We ran HSEsol on K2CrO4 in Pnma (remark: without LO-TO splitting) and found that its highest phonon wavenumber at q = 0 (without LO–TO splitting) is 1013 cm^-1.

We ran vdW-DF2 on CsB3O5 in P2_12_12_1, #19 and found that its lattice constant a is 6.040 Å, its b is 8.565 Å and its c-axis length is 9.936 Å. In the lab, it shows a = 6.18, b = 8.48, c = 9.17 Å (diffraction, on the paper's own axes).

When 1T-VSe2 in P-3m1 is calculated with HSEsol, the V/N is 21 Å³/atom.

When wurtzite BeO is calculated with DFT (LDA), the highest zone-centre mode frequency (LO/TO splitting included) is 1108 cm^-1. Experiment gives BeO (P63mc) a zone-centre LO phonon of 1095 cm⁻¹ (wurtzite (bromellite), A1).

We ran rVV10 on MnSiO3 clinopyroxene and found that its spin moment per Mn atom is 4.06 μ_B.

We ran vdW-DF-cx on CaAl4O7 in C2/c and found that its V/N is 13 Å³/atom. When it is measured, the volume is 12.40 Å³/atom (diffraction).

When Gd2CuO4 in I4/mmm, #139 is calculated with r2SCANh, the theoretical E_g (direct) is 2.35 eV.

We ran LAK on niningerite (MgS) and found that its G (polycrystalline average) is 58.0 GPa, its isotropic modulus of elasticity E is 140 GPa, its polycrystalline Poisson's ratio ν is 0.211, its elastic constant C11 is 147 GPa, its elastic constant C12 is 48.0 GPa and its elastic constant C13 is 48.0 GPa.